Simulation summary

compound	symmetry	case	experiment	method	remark	result
MgCu₇S₅Se₃	P3m1, No. 156	-	-	SOGGA	-	volume 18.3 Å³ per atom
SrIr₂P₂	I4/mmm, No. 139	uniaxial strain ε = -3% along [110]	-	GGA-PBEsol	-	calculated band gap 0.00 eV
TaCo₅	C2/m, No. 12	-	-	r²SCAN+rVV10	-	magnetic moment 1.11 μB per atom
LaGa2	P6/mmm	+1% uniaxial strain along [1-100]	-	r2SCAN meta-GGA	-	density of states within about 0.2 eV of the Fermi level 0.459 states/eV per atom; mean Fermi velocity 5.156 10⁵ m/s; energy relative to the unstrained cell 1.108 meV/atom; uniaxial stress, positive in tension 1.502 GPa
Zn₂HfSiO₆	R3, No. 146	-	-	HSE06 hybrid DFT	-	calculated band gap 5.26 eV
Ga₂TeSe₄	I4/m, No. 87	-	-	GLLB-SC	-	hole mass (harmonic mean over directions) 1.219 m_e
ScIrSi3	I4mm	-	-	GGA-PBEsol	-	formation energy -0.68 eV per atom
Pb₃O₄	Pbam, No. 55	ε_biax = +1% in the (001) plane, all other strains zero	-	optB88-vdW	-	hole mass (harmonic mean over directions) 0.837 m_e
HgCd₄S₅	I4̄, No. 82	-	-	GGA-PBEsol	-	calculated band gap 0.67 eV
Pt₅Cu₂Al₇	Cmmm, No. 65	-	-	GGA-PBEsol	-	formation energy -0.75 eV per atom
Ca₂Ir₄InGe₃	P4̄m2, No. 115	uniaxial strain ε = -2.4% along [001]	-	r²SCAN+D3(BJ)	-	density of states within about 0.2 eV of the Fermi level 0.409 states/eV per atom; energy relative to the unstrained cell 3.249 meV/atom; uniaxial stress, positive in tension -2.562 GPa
A15 V3Pd	Pm-3n	-	volume = 13.96 Å³/atom (diffraction)	PET-OMAD-S (machine-learned potential)	-	volume 13.4 Å³ per atom
Mn₅Ni	P6̄2m, No. 189	-	-	MEAM (force field)	-	bulk modulus 141 GPa
RhCoRu₂Ni₂	Cm, No. 8	P = 4 GPa	-	HSE06 hybrid DFT	doubtful: the run may have ended in a false, metastable or unconverged electronic or spin state	density of states within about 0.4 eV of the Fermi level 0.511 states/eV per atom; spin polarisation near the Fermi level 0.64 %; largest spin moment on one atom 2.303 μB
MnSnCl₆	P312, No. 149	-	-	GGA-PBEsol	not the ground state	lowest optical phonon at the zone centre (negative if imaginary) 75.61 cm⁻¹
CaInGaTe₄	I4̄, No. 82	-	-	GGA-PBEsol	-	density 5.442 g/cm³; mean distance to the nearest neighbour 2.734 Å; lattice constant a 7.265 Å; lattice constant c 8.500 Å; mean distance from the Ca site to its 4 nearest neighbours 3.283 Å